Task: estimate the PET-OMat-S (machine-learned potential) result for Ta₃IrGa₅ (space group P6̄2m).
Answer: lowest optical phonon at the zone centre (negative if imaginary) 81.73 cm⁻¹

Q: What does N12 give for TiRuAl₂ (space group Fm3̄m) (cell parameters taken from TiAgAl₂)?
A: The density of states within about 0.2 eV of the Fermi level is 1.574 states/eV per atom, the mean Fermi velocity is 1.842 10⁵ m/s and the largest spin moment on one atom is 0.004 μB.

Q: What does HSE12 give for BaBe₂As₂ (space group I4/mmm) (cell parameters taken from BaBe₂P₂)?
A: The computed smallest direct gap is 0.773 eV.

Q: What does MACE-MPA-0 (machine-learned potential) give for manganese aluminum boride MAB phase (+3% biaxial strain in (001), no Poisson relaxation)?
A: The lowest optical phonon at the zone centre (negative if imaginary) is 166.1 cm⁻¹.

Task: estimate the PBEsol result for hexagonal Li3P (space group P63/mmc) (at 6 GPa).
Answer: volume 13.0 Å³ per atom
Experimentally, Li3P (P63/mmc) at ambient pressure has a volume of 14.63 Å³/atom (167 K, diffraction).

Q: What does rVV10 give for PbGeCl₂I₂ (space group P1̄) (cell parameters taken from SnPbCl₂I₂)?
A: The mean distance to the nearest neighbour is 2.752 Å and the mean distance from the Ge site to its 5 nearest neighbours is 2.863 Å.

Task: estimate the PBEsol result for Sr2AgAuCo2Si4 (space group C222).
Answer: lowest optical phonon at the zone centre (negative if imaginary) 76.63 cm⁻¹

Q: What does LDA give for Ge3SiC4 (space group Pm)?
A: The density of states within about 0.2 eV of the Fermi level is 0.199 states/eV per atom.